Calculated properties

Q: What does DFT (PBEsol) give for orthorhombic CoNiGeSi (Pmm2, no. 25) (-2.25% [100] uniaxial strain, lateral dimensions fixed)?
A: The mean density of states in a window of roughly ±0.4 eV centred on E<sub>F</sub> is 0.428 states/eV per atom, the spin polarization ratio near the Fermi energy is -20.27 %, the highest spin moment of any atom is 0.475 Bohr magnetons, the E<sub>strain</sub> is 4.141 meV/atom and the applied uniaxial stress (σ > 0 for tension) is -4.952 GPa.

Q: What does DFT (PBE) give for orthorhombic zirconium cobalt hydride (ZrCoH<sub>3</sub>) (Cmcm, no. 63) (-1.5% (001) biaxial strain)?
A: The cell volume per atom is 8 Å³/atom.

Q: What does SCAN give for orthorhombic vanadium tungsten silicide (VWSi<sub>4</sub>) (F222, no. 22) (in the TiWSi<sub>4</sub> lattice)?
A: The mean density of states in a window of roughly ±0.2 eV centred on E<sub>F</sub> is 0.518 states/eV per atom.

Task: estimate the DFT-LDA result for TaNbCo6 (P4/mmm) (-2% uniaxial strain along [100]).
Answer: mean density of states in a window of roughly ±0.2 eV centred on E<sub>F</sub> 0.995 states/eV per atom, E<sub>strain</sub> 3.484 meV/atom and applied uniaxial stress (σ > 0 for tension) -5.354 GPa

Task: estimate the PBE+SOC result for a two-dimensional crystal of ordered GeS<sub>0.5</sub>Se<sub>0.5</sub> (-1% in-plane biaxial strain).
Answer: calculated energy band gap 1.2 eV

Task: estimate the PET-OMat-S (machine-learned potential) result for orthorhombic TiNbRu<sub>4</sub>RhAl<sub>3</sub> (Amm2, no. 38).
Answer: Hill shear modulus 101.3 GPa, isotropic Young's modulus in the Voigt–Reuss–Hill (VRH) scheme 260.6 GPa, Voigt-Reuss-Hill Poisson ratio ν<sub>VRH</sub> 0.286, longitudinal wave speed c<sub>L</sub> in a polycrystal 6.338 km/s, transverse elastic wave velocity in the polycrystal 3.471 km/s and θ<sub>D</sub> from elastic constants 473.7 K

Task: estimate the DFT-LDA result for cubic samarium telluride (SmTe) (Fm-3m, no. 225).
Answer: lattice parameter a 6.269 Å, ρ<sub>calc</sub> 7.493 g cm⁻³, average nearest-neighbor distance ⟨d<sub>NN</sub>⟩ 3.135 Å and minimum distance from Sm to any other atom 3.135 Å
In experiments on it, a = 6.594 Å (cubic) and the density is 6.4391 g/cm³ (NaCl type, powder, 300 K, X-ray diffraction).

Task: estimate the MACE-MPA-0 (machine-learned potential) result for monoclinic Mn-Fe-Pt-Ni compound MnFe<sub>4</sub>Pt<sub>2</sub>Ni<sub>3</sub> (Pm, no. 6) (uniaxial [010] strain of -0.5%).
Answer: E<sub>strain</sub> 0.216 meV/atom and applied uniaxial stress (σ > 0 for tension) -1.097 GPa

Task: estimate the PET-MAD-S 1.6+D3(BJ) (machine-learned potential) result for trigonal titanium tin selenide (TiSnSe<sub>4</sub>) (P3m1, no. 156).
Answer: cell volume per atom 24 Å³/atom

Task: estimate the PET-OMat-S (machine-learned potential) result for tetragonal Co-Pd-Ni compound CoPdNi<sub>6</sub> (P4/mmm, no. 123).
Answer: compression modulus 195 GPa

Task: estimate the DFT (PBEsol) result for rhombohedral ordered Hg<sub>0.5</sub>Zn<sub>0.5</sub>Se<sub>0.5</sub>Te<sub>0.5</sub> (R3m, no. 160).
Answer: compression modulus 48 GPa

Q: What does DFT (PBEsol) give for monoclinic ordered Ga<sub>0.625</sub>Al<sub>0.375</sub>N (Cm, no. 8)?
A: The harmonic mean of the directional hole effective masses is 0.550 m_e.

Q: What does SevenNet-l3i5 (machine-learned potential) give for rhombohedral Zr-Y-Ag compound ZrYAg<sub>6</sub> (R-3m, no. 166)?
A: The min. optical phonon freq. at Γ (imag. as negative) is 39.93 1/cm.

Task: estimate the PET-MAD-S 1.6 (machine-learned potential) result for tetragonal yttrium hafnium copper silicide (YHfCu<sub>2</sub>Si<sub>4</sub>) (P4mm, no. 99).
Answer: compression modulus 112 GPa

Q: What does DFT-LDA give for ζ′-Au<sub>5</sub>Sn (-0.8% (10-10) biaxial strain) (remark: doubtful)?
A: The E<sub>strain</sub> is 1.258 meV/atom.

Q: What does DFT (PBE) give for rhombohedral scandium zinc indium oxide (ScZnInO<sub>4</sub>) (R3m, no. 160) (+4.5% shear deformation between [0001] and [1-100])?
A: The average nearest-neighbor distance ⟨d<sub>NN</sub>⟩ is 2.053 Å, the distance from oxygen to the closest atom in its first coordination shell is 1.985 Å and the distance from oxygen to the furthest atom in its first coordination sphere is 2.270 Å.

Q: What does MACE-MPA-0 (machine-learned potential) give for tetragonal silver scandium selenide (AgScSe<sub>2</sub>) (I4<sub>1</sub>/amd, no. 141)?
A: The relative energy E<sub>rel</sub> (reference: P4/mmm structure) is -83.90 meV/atom.

Task: estimate the MACE-MPA-0 (machine-learned potential) result for tetragonal Hf<sub>2</sub>ZrGeO<sub>8</sub> (P-4m2, no. 115).
Answer: ΔE<sub>f</sub> -3.0 eV per atom

Q: What does PET-MAD-S 1.6+D3(BJ) (machine-learned potential) give for rhombohedral rubidium yttrium fluoride (RbYF<sub>4</sub>) (R-3m, no. 166)?
A: The elastic stiffness c44 is 28.82 GPa, the Voigt-Reuss-Hill Poisson ratio ν<sub>VRH</sub> is 0.293, the longitudinal wave speed c<sub>L</sub> in a polycrystal is 4.808 km/s, the transverse elastic wave velocity in the polycrystal is 2.600 km/s and the θ<sub>D</sub> from elastic constants is 337.8 K.

Task: estimate the DFT-LDA result for trigonal Sb<sub>3</sub>Al<sub>3</sub>PAs<sub>5</sub> (P3m1, no. 156) (remark: without LO-TO splitting).
Answer: maximum zone-center phonon frequency (no LO-TO splitting) 443 1/cm

Task: estimate the PBE+D4 result for C (Fd-3m) (-1.5% biaxial strain in the (111) plane).
Answer: cell volume per atom 5 Å³/atom
When unstrained C (Fd-3m) is measured, the volume is 5.67 Å³/atom (323 K, diffraction).

Task: estimate the r2SCAN meta-GGA result for monoclinic ZrWGe<sub>2</sub>Si<sub>2</sub> (C2, no. 5).
Answer: cell volume per atom 16 Å³/atom

Task: estimate the MACE-MPA-0 (machine-learned potential) result for Cd5SSe4 (R3m) (+3% biaxial strain in the (001) plane, other dimensions held).
Answer: E<sub>strain</sub> 14.52 meV/atom and half-trace of the in-plane stress tensor (compression negative) 2.489 GPa

Q: What does DFT (PBE) give for orthorhombic Sc<sub>3</sub>Ni<sub>4</sub>Ge<sub>2</sub>Si<sub>2</sub> (Immm, no. 71)?
A: The calculated E<sub>CBM</sub> − E<sub>VBM</sub> over the mesh k-points only (may exceed the true E<sub>g</sub>, taken as 0 if below 0.1 eV) is 0.00 eV.